At the AM05 level, CsCl-type InRh shows a volume of 16.2 Å³ per atom. Measurements on InRh (Pm-3m) find a volume of 16.32 Å³/atom (diffraction).
At the DFT (PBEsol) level, monoclinic hafnium oxide (-1.2% (001) biaxial strain) shows a volume of 11.1 Å³ per atom. Experimentally, unstrained HfO2 (P21/c) has a volume of 11.53 Å³/atom (diffraction).